{"formula": "Ni₂W₃N", "sg": "No. 213", "xc": "r2SCAN meta-GGA", "cell parameter a [Å]": 6.625, "experimental value": "a = 6.663 Å (powder X-ray diffraction)"}
{"formula": "AA-stacked bilayer WS₂ (parallel, AbA AbA)", "case": "out-of-plane pressure of 1 GPa, stacking labeled bottom to top, anions in uppercase", "xc": "rev-vdW-DF2", "remark": "not checked against measurements; sensitive to the choice of valence shells", "relative stacking enthalpy (AbA BcB set to zero) [meV per unit cell]": 99.95, "d_int (distance between the layers' facing atomic planes) [Å]": 3.511}
{"formula": "pristine Cu(111)", "case": "reaction RuO4 → RuO4* (between the inhibitors) at a full inhibitor layer of aniline (bound by aniline → C6H6N* + ½ H2; 5.4 per nm²), less one molecule per cell,, surface cell area 1.48 nm²", "xc": "optB88-vdW//r²SCAN+rVV10", "remark": "not checked against measurements; the adsorbed precursor is ionized, so this holds only at about one per cell; the top may be a constrained point on the way into the layer", "barrier height measured from the adsorbed state [eV]": 1.09}
{"formula": "(413) TB in C11b WSi₂", "xc": "r2SCAN meta-GGA", "distance from the center of the largest interstitial hole to the nearest nucleus [Å]": 2.11}
{"formula": "aqueous species TaO(C₆H₄O₂)(OH)₂(H₂O)⁻", "case": "distorted octahedral, singlet, ligand bound by 2 phenolic O; ligand, in any protonation state: catecholate", "xc": "B3LYP-D4/C-PCM with no outer waters", "max. harmonic vib. freq. [1/cm]": 3828}
{"formula": "bare Ru(0001)", "case": "reaction Ta(NtBu)(NMe2)3 → Ta(NtBu)(NMe2)2* + NMe2* (Ta(NtBu)(NMe2)3 = (tert-butylimido)tris(dimethylamido)tantalum) at a full inhibitor layer of (dimethylamino)trimethylsilane (bound by SiMe3(NMe2) → SiC5H14N* + ½ H2; 1.9 per nm²), less one molecule per cell,, 1.57 nm² cell", "xc": "r²SCAN+rVV10", "remark": "an unconfirmed saddle", "QTAIM charge of the reacting Ta atom at the transition state [e]": 2.31, "QTAIM charge of the reacting N atom at the transition state [e]": -1.15}
{"formula": "Mo in place of one Co atom 4.0 Å below the ferromagnetic Co(0001) surface", "xc": "RPBE on rescaled rev-vdW-DF2 geometries", "remark": "the same calculation in rev-vdW-DF2 missed its lab check on pure metals", "Mo-for-Co substitutional energy E_subst (reference states: pure solid Mo, pure ferromagnetic solid Co) [eV]": 0.71}
{"formula": "*N₂H₄ → *NH₂NH + *H on Mo(110) predosed with fluorine to 7.1 atoms nm⁻²", "case": "supercell area of 1.12 nm²", "xc": "harmonic transition-state theory on r²SCAN+rVV10//rev-vdW-DF2", "remark": "the same calculation in rev-vdW-DF2 missed its lab check on clean surfaces' barriers; the layer rearranges into a higher form than its reference, and a lower one may exist", "log10 of the forward rate coefficient in s⁻¹ at 200 °C": 5.5, "log10 of the forward rate coefficient in s⁻¹ at 300 °C": 6.9, "log10 of the forward rate coefficient in s⁻¹ at 400 °C": 7.9, "common logarithm of the rate constant of the back reaction in s⁻¹ per site, at 300 °C and unit coverages": -1.1}
{"formula": "Rh/Rh(111), single adatom at a B-type step with alternating Rh and Ta edge atoms", "xc": "DFT (PBEsol)", "remark": "the added element's arrangement is assumed", "first-neighbor distance to Ta at the foot of the step [Å]": 2.45, "Bader net atomic charge at the bottom of the step [e]": -0.27, "magnitude of the Hirshfeld spin moment at the step's foot [Bohr magnetons]": 0.00}
{"formula": "freestanding (101)-oriented HfO₂ thin film 8 cation layers thick, cut from the ferroelectric orthorhombic Pca2_1 phase", "case": "polar along c, F⁻ addition (positive face) paired with O-to-F exchange (negative face), 2 of each per cell, in-plane area 36 Å²", "xc": "HSE06 on r²SCAN+rVV10 geometries", "remark": "not checked against measurements; it may have no barrier to the lower form; only metastable", "difference in vacuum energy level, positively poled face minus negatively poled face [eV]": 0.57, "IE shift vs. bare film (from bulk Ev, avg. of both faces) [eV]": 0.39}
{"formula": "gas-phase bond fission of GaClI yielding GaCl + I", "xc": "CCSD(T)//ωB97X-D3(BJ)", "remark": "not checked against measurements", "BDE(0 K) [eV]": 0.80}
{"formula": "Al(CH₃CH(CH₂)CH₃)Br₂ adspecies on the Al-terminated (110) surface of Al₃Ti", "xc": "r²SCAN+rVV10//rev-vdW-DF2", "remark": "the same calculation in rev-vdW-DF2 missed its lab check", "binding energy to the surface (negative if bound) [eV]": -2.07, "E_f (vs. Al(s), HBr(g), CH₄(g), H₂(g)) [eV]": -1.44}